| formula | symmetry | experimental value | theory | result |
|---|---|---|---|---|
| CoAgLiF6 | C2/c | - | DFT (r2SCAN) | computed minimum direct energy gap 0.52 eV |
| CaCsBr2Cl | Pnma | - | DFT-PBE | computed minimum direct energy gap 4.49 eV |
| stannite SnZnCu2S4 | - | - | hybrid DFT (HSE06) | computed minimum direct energy gap 1.16 eV |
| Mg2BN2Cl | C2/c | - | hybrid DFT (HSE06) | computed minimum direct energy gap 5.22 eV |
| PdLi2F6 | P42/mnm | - | hybrid DFT (HSE06) | computed minimum direct energy gap 4.29 eV |
| RbSiF5 | Pna21 | - | PBE0 | computed minimum direct energy gap 10.21 eV; volumetric mass density 3.30 g cm⁻³; decomposition energy ΔE_d (compound minus competing phases) 21 meV per atom |
| SiPN3 | Pna21 | - | hybrid DFT (HSE06) | computed minimum direct energy gap 5.90 eV |
| Mo4AlLiO8 | F-43m | - | r2SCAN+U | computed minimum direct energy gap 2.08 eV |
| KAgAu2Se2 | C2/c | - | hybrid DFT (HSE06) | computed minimum direct energy gap 2.20 eV; volumetric mass density 6.27 g cm⁻³; decomposition energy ΔE_d (compound minus competing phases) -13 meV per atom |
| Rb2CuAuF8 | Fmmm | - | hybrid DFT (HSE06) | computed minimum direct energy gap 3.43 eV |
| GaAg2BS4 | I-4 | - | hybrid DFT (HSE06) | computed minimum direct energy gap 2.94 eV |
| LuSe2 | P21/c | - | hybrid DFT (HSE06) | computed minimum direct energy gap 1.61 eV |
| Rb2PH2 | Cm | - | hybrid DFT (HSE06) | computed minimum direct energy gap 2.02 eV |
| LuOBr | P4/nmm | - | r2SCAN+rVV10 | computed minimum direct energy gap 4.72 eV |
| elpasolite YNaRb2F6 | - | - | hybrid DFT (HSE06) | computed minimum direct energy gap 8.85 eV |
| Mo2BaO4 | Cmcm | - | r2SCAN+U | computed minimum direct energy gap 2.53 eV |
| SrTiGeO5 | C2/c | - | DFT (r2SCAN) | computed minimum direct energy gap 3.37 eV |
| HfCs2Cl6 | Fm-3m | optical gap 5.6 eV (powder, photoluminescence excitation maximum of the intrinsic 375 nm emission) | r2SCAN+U | computed minimum direct energy gap 4.68 eV |
| Hg2Ba2Te3F2 | I-4m2 | - | hybrid DFT (HSE06) | computed minimum direct energy gap 1.33 eV |
| VO2H2 | P-3m1 | - | hybrid DFT (HSE06) | computed minimum direct energy gap 2.87 eV |
| Cs2ZnRuC6N6 | Fm-3m | - | r2SCAN+rVV10 | computed minimum direct energy gap 5.08 eV |
| Ta2HfCaO8 | P2 | - | hybrid DFT (HSE06) | computed minimum direct energy gap 5.83 eV |
| CuMgAs | Pnma | - | hybrid DFT (HSE06) | computed minimum direct energy gap 0.65 eV |
| Ag2Se | Pnma | Ag2Se (P212121): band gap 0.07 eV (approximate) | hybrid DFT (HSE06) | computed minimum direct energy gap 0.32 eV |